SnGeSi2S8 (Imm2) | SevenNet-l3i5 (machine-learned potential) (remark: without LO-TO splitting) | highest optical phonon frequency at Γ 425 cm^-1
CaIrO3 (Cmcm), at 12 GPa | DFT (PBE) | longest O–neighbour distance in the first coordination sphere 2.037 angstrom | volume change -6.387 %
In2WO6 (P42/mnm), (001)-plane biaxial strain: -2% | DFT (PBE) | lowest zone-centre optic mode frequency (negative when imaginary) 61.89 cm^-1
Ni3Al4 (C2/m) | AM05 | density of electronic states g(E) within roughly 0.2 eV on either side of the Fermi level 0.258 states/eV per atom
Fe3Pt2Co3 (P-4m2) | revPBE | magnetic moment per atom 1.77 μB per atom
Nb3Mo2N5 (C2/m) | PET-OMat-S (machine-learned potential) | formation enthalpy -0.66 eV/atom
Ca2ZrTiO6 (I4/m), cell parameters taken from Sr2ZrTiO6 | HSE06 hybrid DFT | theoretical bandgap energy 4.18 eV
Ga3AlAs3Sb (Amm2) | r²SCAN+D4 | hole effective mass (harmonic mean over directions) 0.134 m_e
PbPtAs2 (R3m), at 4 GPa | DFT (PBEsol) (remark: doubtful) | lattice parameter c 21.57 angstrom
stannic oxide (P3221) | DFT (PBE) | volume per atom 18.3 Å³ per atom [observed: SnO2 (P42/mnm): volume = 11.92 Å³/atom (diffraction)]
B2 RuGa (Pm-3m) | r2SCAN meta-GGA | formation enthalpy -0.33 eV/atom [observed: formation enthalpy = -70.8 kJ/mol (give or take 0.024, by direct synthesis calorimetry)]
Ba2SnPbO6 (P4/mmm), -3% biaxial strain in the (100) plane | DFT (PBEsol) (remark: doubtful) | density of electronic states g(E) within roughly 0.2 eV on either side of the Fermi level 0.017 states/eV per atom
NiRu (P4/mmm) | r2SCAN meta-GGA | C13 221.8 GPa | C33 354.3 GPa | C44 189.8 GPa | Poisson's ratio from the Hill-averaged bulk and shear moduli 0.305 | vL (polycrystal) 6.334 km s⁻¹ | vt (polycrystal) 3.354 km s⁻¹
ZnSnSeTe (P-6m2) | PBE0 | theoretical direct band gap 1.524 eV
InGaAl2O6 (Cm), -1.5% biaxial strain in the (010) plane | DFT-LDA | volume per atom 10.3 Å³ per atom
Cs3BrI2 (P4/mmm) | MACE-MPA-0 (machine-learned potential) | volume per atom 48.0 Å³ per atom
Nb6SiAs (Pm-3) | MACE-MPA-0 (machine-learned potential) | compression modulus 188 GPa
SnSiSSe3, free-standing 2D crystal | HSE06 hybrid DFT (remark: doubtful) | E_vac − E_CBM 5.48 eV
Ga3AlP3As (Cm), +3% biaxial strain in the (001) plane, other dimensions held | GFN1-xTB (tight binding) | strain energy 18.27 meV/atom | average in-plane stress (tensile positive) 4.060 GPa
CdSnPSb (R3m), cell parameters taken from CdGePSb | DFT (PBEsol) | density of electronic states g(E) within roughly 0.2 eV on either side of the Fermi level 0.395 states/eV per atom | Fermi-surface average of vF 4.617 10⁵ m/s
cubic sodium tantalum oxide (Pm-3m), applied [110]–[001] shear of +1.5% | DFT (PBE) | strain energy 0.708 meV/atom | shear stress 1.186 GPa
titania (P42/nmc) | optB88-vdW | volume per atom 10.0 Å³ per atom [observed: TiO2 (P42/mnm): volume = 10.41 Å³/atom (diffraction)]
K3ScCl6 (Fm-3m) | SCAN | volume per atom 31.0 Å³ per atom
Pb2TiVS6 (Pmm2), (001)-plane biaxial strain: -0.8% | PET-OMat-S (machine-learned potential) (remark: doubtful: it relaxed to a cell whose proportions differ from the given one's by over 8%) | volume per atom 24.4 Å³ per atom
Pb2HfO4 (I4/mmm), at 4 GPa | DFT-LDA | volume per atom 14.6 Å³ per atom
Cr2ZrCN2 (I4mm) | WC | magnetic moment per atom 0.78 μB per atom
WSeTe, free-standing 2D crystal | DFT (PBEsol) | theoretical bandgap energy 1.47 eV
Si3H, free-standing 2D crystal, +1% equibiaxial in-plane strain | DFT-LDA | E_vac − E_CBM 4.05 eV
indium(I) iodide (Fm-3m) | DFT (PBEsol) | volume per atom 39.4 Å³ per atom [observed: InI (Cmcm): volume = 37.35 Å³/atom (diffraction)]
Ni4Cu3Al7 (P3m1) | DFT-LDA | magnetic moment per atom 0.09 μB per atom
magnesium metasilicate (C2/m) | rigid-ion Morse (force field) | compression modulus 145 GPa [observed: MgSiO3 (akimotoite): bulk modulus = 212 GPa (adiabatic)]
iridium(III) selenide (Pbcn) | PBE0@PBE | theoretical bandgap energy 1.49 eV